First-principles data

We ran PBEsol on Zn₃Hg₂MgTe₆ (space group Pmm2) (remark: without LO-TO splitting) and found that its top zone-centre optical mode is 283 cm⁻¹.
We ran rev-vdW-DF2 on Sb₃S₃O₂ (space group I4/mmm) (-4.5% biaxial strain in (001), no Poisson relaxation) and found that its E(ε) − E(0) is 64.01 meV per atom and its average in-plane normal stress (+ tensile, − compressive) is -13.00 GPa.
When Au₂V (space group Cmcm) (-4.5% uniaxial deformation along [100]) is calculated with PBEsol, the lattice parameter a is 8.038 angstrom, the lattice constant b is 4.871 angstrom, the lattice parameter c is 4.823 angstrom, the ρ is 15.65 g/cm³, the mean nearest-neighbour distance is 2.668 angstrom and the shortest Au–neighbor distance in the first coordination shell is 2.656 angstrom. When Au2V (Cmcm) is measured, a = 8.482, b = 4.81, c = 4.684 Å (diffraction, on the paper's own axes).
We ran LDA on CaCu2In (space group R-3m) (remark: without LO-TO splitting) and found that its top zone-centre optical mode is 222 cm⁻¹.
We ran HSE06 on Cd₃S₂Se (space group R3m) (remark: doubtful: it includes the strain energy of another functional's geometry) and found that its formation energy per atom is -0.8 eV/atom.
When Cs2SnF4I2 (space group I4/mmm) is calculated with HSE06, the atomic volume is 31 Å³/atom.
When Pb₄CaBa (space group Pnma) (+1.5% isotropic strain within the (010) plane) is calculated with PBEsol, the near-Fermi-level density of states (DOS, window half-width ≈ 0.4 eV) is 0.532 states/eV per atom, the E(ε) − E(0) is 3.172 meV per atom and the average in-plane normal stress (+ tensile, − compressive) is 0.934 GPa.
When ZnCuSrAs₂ (space group F222) (ordered, space group F222) is calculated with r²SCAN, the atomic volume is 21 Å³/atom.
We ran AM05 on Mg₄RbPAs₂ (space group P4/mmm) and found that its hole conductivity effective mass (directional harmonic mean) is 0.719 m₀, its VRH shear modulus G is 15.07 GPa, its VRH Young's modulus is 37.96 GPa, its stiffness matrix element C11 is 82.52 GPa and its stiffness matrix element C12 is 13.17 GPa.
When Hf₃Si₂O₁₀ (space group R-3m) is calculated with r²SCAN, the atomic volume is 10 Å³/atom.
We ran LDA on AlInZnZr (space group Pmmm) and found that its atomic volume is 17 Å³/atom.
We ran PET-OMat-S (machine-learned potential) on Nb4InAlC2 (space group P-6m2) and found that its VRH shear modulus G is 97.71 GPa, its VRH Young's modulus is 242.0 GPa, its stiffness matrix element C11 is 269.7 GPa, its stiffness matrix element C12 is 71.68 GPa, its stiffness matrix element C13 is 111.2 GPa and its stiffness matrix element C33 is 263.9 GPa.
When Pd₂CaSiP (space group I4mm) (-0.5% uniaxial deformation along [100]) is calculated with r²SCAN, the near-Fermi-level density of states (DOS, window half-width ≈ 0.2 eV) is 0.416 states/eV per atom, the E(ε) − E(0) is 0.201 meV per atom and the applied uniaxial stress (σ > 0 for tension) is -0.693 GPa.
When Ga₃Zn (space group P4/mmm) (+0.5% uniaxial deformation along [110]) is calculated with r²SCAN, the atomic volume is 17 Å³/atom.
When WGaF6 (space group F-43m) is calculated with PBEsol, the near-Fermi-level density of states (DOS, window half-width ≈ 0.2 eV) is 1.743 states/eV per atom.
When In2B2NAs3 (space group Amm2) is calculated with HSE06, the near-Fermi-level density of states (DOS, window half-width ≈ 0.2 eV) is 0.323 states/eV per atom.
We ran MS-B86bl on Nb₉Hf (space group P4/mmm) and found that its near-Fermi-level density of states (DOS, window half-width ≈ 0.2 eV) is 1.562 states/eV per atom.
We ran r2SCAN+D3(BJ) on monoclinic GaTe and found that its electron band mass is 0.24 m₀.
We ran rev-vdW-DF2 on Ge₂ZnO₃ (space group P2₁/m) (at the lattice parameters of Sn₂ZnO₃) and found that its electron band mass is 0.84 m₀.
When Ni₂CoGe₄ (space group R-3m) is calculated with r²SCAN, the atomic volume is 14 Å³/atom.
We ran SevenNet-l3i5 (machine-learned potential) on Sn₄SSeTe₂ (space group P4/mmm) and found that its atomic volume is 30 Å³/atom.
We ran PBEsol on PuCoC2 (space group Amm2) (+2.25% biaxial strain in the (001) plane) (remark: without LO-TO splitting) and found that its top zone-centre optical mode is 1196 cm⁻¹.
When MoWNbSe₆ (space group Cm) (-3% biaxial strain in (010), no Poisson relaxation) is calculated with HSE06+D3(BJ), the calculated E_gap is 0.0 eV.
We ran HSE06 on Mn₅MgTe₆ (space group P3m1) and found that its magnetic moment is 2.1 Bohr magnetons per atom.
When Au₂La₃Si₄ (space group C2/m) is calculated with vdW-DF-cx, the atomic volume is 22 Å³/atom.
We ran PBEsol on Co₂C (space group Pnnm) (-2.25% uniaxial deformation along [100]) and found that its atomic volume is 9 Å³/atom. Measurements on unstrained Co2C (Pnnm) find a volume of 9.38 Å³/atom (diffraction).
We ran PBEsol on Co2Cu5Ni5 (space group C2/m) (+0.75% biaxial strain in the (001) plane) (remark: doubtful: the average over energy may be far from the value at the Fermi level itself, and can even change the other way) and found that its near-Fermi-level density of states (DOS, window half-width ≈ 0.4 eV) is 1.101 states/eV per atom.
We ran TASK on Al₄FeTi₃ (space group P4/mmm) and found that its near-Fermi-level density of states (DOS, window half-width ≈ 0.2 eV) is 0.738 states/eV per atom.
We ran rVV10 on C₁₂H₁₂Br₂Cl₂AgN₂ (space group P-1) and found that its near-Fermi-level density of states (DOS, window half-width ≈ 0.4 eV) is 0.092 states/eV per atom.
We ran vdW-DF3-opt2 on Al₄InSb₂As₃ (space group I-4m2) and found that its formation energy per atom is -0.3 eV/atom.
We ran PBEsol on MoCo2Ni (space group P4/mmm) and found that its stiffness matrix element C33 is 410.9 GPa, its stiffness matrix element C44 is 165.2 GPa, its νH is 0.293, its longitudinal sound speed in the polycrystalline material is 6.740 km s⁻¹, its speed of sound (shear waves, polycrystal) is 3.644 km s⁻¹ and its ΘD (elastic) is 541.0 K.
We ran r2SCAN+rVV10 on Fe₂Sr₃O₄I₂ (space group I4/mmm) and found that its near-Fermi-level density of states (DOS, window half-width ≈ 0.4 eV) is 0.232 states/eV per atom, its spin polarisation of the electronic states near the Fermi level is -71.06 % and its largest single-site spin moment (m_max) is 3.497 μB.